Computed values

DFT (PBEsol) predicts that α′-Ag₃In (Pm3̄m, #221) (+1% (110) biaxial strain) has an electronic density of states near the Fermi level (within about 0.2 eV) of 0.290 states/eV per atom, a ⟨v_F⟩ of 12.33 10⁵ m/s, a ΔE vs. the undeformed cell of 1.869 meV/atom and a mean in-plane stress σ_∥ (positive = tensile) of 1.648 GPa. PET-MAD-S 1.6 (machine-learned potential) gives Sc2GeSiO7 (Cm) (+3% shear strain between [010] and [001]) a ΔE vs. the undeformed cell of 2.718 meV/atom and a τ_shear of 2.410 GPa. GW (G0W0@LDA) gives TiO₂ (P4₂/mnm, #136) (using the SnO₂ cell parameters) a calculated minimum direct energy gap of 2.618 eV. When unstrained TiO2 (rutile, P42/mnm) is measured, the smallest direct gap is 3.2 eV. DFT (PBEsol) gives YAlO₃ (R3̄, #148) (+1.5% (0001) biaxial strain) a ΔE vs. the undeformed cell of 5.603 meV/atom and a mean in-plane stress σ_∥ (positive = tensile) of 5.524 GPa. DFT (PBE) predicts that SrGaGeH (P3m1, #156) (+2% (101̄0) biaxial strain, out-of-plane dimension fixed) has a lowest zone-center optical phonon frequency (negative if imaginary) of 97.98 cm^-1. DFT-LDA gives ordered Ge₀.₅Si₀.₅O₂ (C222₁, #20) (-1% (010) biaxial strain) a ΔE vs. the undeformed cell of 0.409 meV/atom and a mean in-plane stress σ_∥ (positive = tensile) of -0.491 GPa. DFT (PBEsol) gives Ir₃Ni₅Ge₂Si₆ (Pm, #6) (+2% (001) biaxial strain) an electronic density of states near the Fermi level (within about 0.4 eV) of 0.317 states/eV per atom. Tersoff (force field) gives ordered Si₀.₅Ge₀.₅ (P3m1, #156) (-1.5% [11̄00] uniaxial strain) a lowest zone-center optical phonon frequency (negative if imaginary) of 81.48 cm^-1. DFT (PBEsol) gives Ta₂O₅ (I4/mmm, #139) (remark: doubtful: it includes the strain energy of another functional's geometry) an energy difference ΔE with respect to the Pmmn phase of 153.4 meV/atom. PET-OMAD-S (machine-learned potential) gives NbW2CN2 (P-6m2) (-0.8% biaxial strain in the (0001) plane) a cell volume per atom of 10 Å³ per atom. DFT (PBE) predicts that Sr2MnFeO6 (Fm-3m) has a net magnetic moment μ of 0.7 μ_B/atom. DFT (PBE) gives Cs₄GaNbBr₁₂ (R3̄m, #166) a ρ of 3.884 g cm⁻³, an average nearest-neighbor distance of 2.808 Å, an a of 7.921 Å, a lattice constant c of 39.02 Å and an average distance from the Ga site to its 6 nearest neighbors of 2.598 Å. r2SCAN+D3(BJ) predicts that α-AuO₂F₆ (pressurized to 8 GPa) (remark: doubtful: the average over energy may be far from the value at the Fermi level itself, and can even change the other way) has an electronic density of states near the Fermi level (within about 0.2 eV) of 0.639 states/eV per atom. DFT (PBE) gives Cs₂ZrWCl₆ (P3̄m1, #164) a formation energy per atom of -1.3 eV/atom. EAM (force field) predicts that PtAu (P4/mmm, #123) (+1% (110) biaxial strain, out-of-plane dimension fixed) (remark: without LO-TO splitting) has a top zone-centre optical mode of 129 cm^-1. DFT (PBEsol) gives tetragonal ZrOS (P4/nmm) (-2% uniaxial strain along [110]) a cell volume per atom of 13 Å³ per atom. In the lab, unstrained ZrOS (P213) shows a volume of 15.40 Å³/atom (diffraction).